DFT results

According to DFT (r2SCAN), Cd5 Mg1 Te6 (space group Pm, No. 6) has a volume of 35.0 Å³/atom.
According to r2SCAN+rVV10, Br2 Cd1 Ge2 O2 (space group C2/m, No. 12) has a volume of 20.6 Å³/atom.
As measured, LaCuGa3 (I4mm) has a volume of 19.17 Å³/atom (293 K, diffraction). According to HISS, LaCuGa3 (space group Fmm2) has a volume of 19.1 Å³/atom.
Experiment gives AuAl2 (Fm-3m) a volume of 18.00 Å³/atom (diffraction). At the HSE12+SOC level, purple gold (AuAl2) shows a volume of 18.0 Å³/atom.
According to DFT-PBEsol, Ge7 Si3 Sn2 (space group P3m1, No. 156) has a volume of 23.9 Å³/atom.
At the hybrid DFT (HSE06) level, Ti2Ag (space group I4/mmm) shows a volume of 17.1 Å³/atom.
At the PET-OMat-S (machine-learned potential) level, Hf2 N1 Ti1 (space group Immm, No. 71) shows a volume of 16.3 Å³/atom.
At the DFT (r2SCAN) level, C1 Ge1 (space group R-3m, No. 166) (-0.5% biaxial strain parallel to (0001)) shows a volume of 12.2 Å³/atom.
At the Stillinger-Weber (force field) level, ordered Cd0.25Hg0.75Te (space group I-42m, No. 121) shows a volume of 33.8 Å³/atom.
At the vdW-DF-cx level, In1 Mg1 Pt2 (space group P4/mmm, No. 123) shows a volume of 16.7 Å³/atom.
Experiment gives unstrained Bi2O3 (P-421c) a volume of 16.88 Å³/atom (diffraction). At the DFT (LDA) level, HP-Bi2O3 (-0.8% biaxial strain parallel to (10-10)) shows a volume of 15.1 Å³/atom.
According to hybrid DFT (HSE06), La1 Pd1 Si1 (space group P-6m2, No. 187) (under uniaxial strain of +1.2% in the [1-100] direction) has a volume of 22.5 Å³/atom.
According to hybrid DFT (HSE06), InGa5B2N8 (space group R3m) has a volume of 10.5 Å³/atom.
At the r2SCAN+rVV10 level, Ge2 S4 Sb1 Sc1 Se1 (space group Cm, No. 8) shows a volume of 23.2 Å³/atom.
According to hybrid DFT (HSE06), Nb3 Ta2 Ti1 (space group P4/mmm, No. 123) (under uniaxial strain of -3% in the [110] direction) has a volume of 17.7 Å³/atom.
At the rVV10 level, S2 Te4 Ti3 (space group P3m1, No. 156) (under 2 GPa pressure) shows a volume of 24.0 Å³/atom.
At the mBEEF level, La1 Ru1 Si3 (space group I4mm, No. 107) shows a volume of 17.7 Å³/atom.
At the HSE06+D3(BJ) level, 3R-NbS2 (+1% biaxial strain parallel to (0001)) shows a volume of 18.4 Å³/atom.
At the DFT-PBEsol level, Al3 As2 B2 P3 (space group R3m, No. 160) (+0.75% biaxial strain parallel to (0001)) shows a volume of 17.8 Å³/atom.
When Li1 O1 (P63/mmc) at ambient pressure is measured, the volume is 8.37 Å³/atom (diffraction). At the DFT-PBEsol level, Li1 O1 (space group P4_2/mnm, No. 136) (under 10 GPa pressure) shows a volume of 8.0 Å³/atom.
According to hybrid DFT (HSE06), SrCa2SSe2 (space group Immm) (-3.6% biaxial strain in the (001) plane) has a volume of 25.4 Å³/atom.
At the DFT (r2SCAN) level, Ga2 Y1 Zn2 (space group I4/mmm, No. 139) (under 1.5 GPa pressure) shows a volume of 17.6 Å³/atom.
At the DFT-PBEsol level, Mo2 Si4 Ta1 Ti1 (space group Pmm2, No. 25) shows a volume of 14.6 Å³/atom.
According to MACE-MPA-0 (machine-learned potential), Ag1 Au1 (space group I4_1/amd, No. 141) has a volume of 18.0 Å³/atom.
According to PET-OMat-S (machine-learned potential), Ga5N2PAs2 (space group Cm) has a volume of 17.7 Å³/atom.
According to optB88-vdW+U, infinite-layer CaCuO2 has a volume of 11.8 Å³/atom.
At the r2SCAN+rVV10 level, NbCdI4 (space group C2/m) shows a volume of 33.6 Å³/atom.
Experiment gives La2TiO5 (Pnma) a volume of 15.46 Å³/atom (293 K, diffraction). At the DFT (r2SCAN) level, La2TiO5 (space group Cmcm) shows a volume of 16.5 Å³/atom.
According to r2SCAN+SOC, Ba1 In1 Sr2 (space group I4/mmm, No. 139) has a volume of 47.4 Å³/atom.
At the DFT (r2SCAN) level, Al6 As4 In1 Sb3 (space group C2/m, No. 12) (under 4 GPa pressure) shows a volume of 20.1 Å³/atom.
According to PET-OMat-S (machine-learned potential), Bi1 Cu1 In2 Sn1 (space group P3m1, No. 156) has a volume of 26.6 Å³/atom.
According to r2SCAN+D3(BJ), 1T-SiTe2 has a volume of 27.8 Å³/atom.